Computed values

## monoclinic ZnCu₂GeTe₃Se (space group Cm, #8)
AM05 results
remark: doubtful: it includes the strain energy of another functional's geometry
formation energy: -0.08 eV per atom

## monoclinic silver lanthanum gallium oxide (Ag₃La₂GaO₆) (space group C2/m, #12)
SevenNet-0 (machine-learned potential) results
formation energy: -1.82 eV per atom

## Mg2Cd2HgTe5 (space group Imm2)
r²SCAN+SOC results
remark: doubtful: it includes the strain energy of another functional's geometry
formation energy: -0.68 eV per atom

## Mg2Hg6SeSTe6 (space group Pm)
MACE-MPA-0 (machine-learned potential) results
formation energy: -0.40 eV per atom

## tetragonal Sr-Ag-Al-Ga compound SrAgAlGa₅ (space group P4mm, #99)
rMS-RPBEl results
formation energy: -0.25 eV per atom

## orthorhombic CaZrO3 (space group Pnma)
r²SCAN+rVV10 results
formation energy: -3.65 eV per atom
experiment: formation enthalpy = -1767 kJ/mol (298 K, Kubaschewski's thermochemical tables)

## tetragonal lithium mercury bromide (Li₂HgBr₄) (space group I4̄, #82)
SCAN+rVV10 results
formation energy: -1.34 eV per atom

## tetragonal Sc₄SiPS₂ (space group I4̄m2, #119)
MACE-MPA-0 (machine-learned potential) results
formation energy: -1.52 eV per atom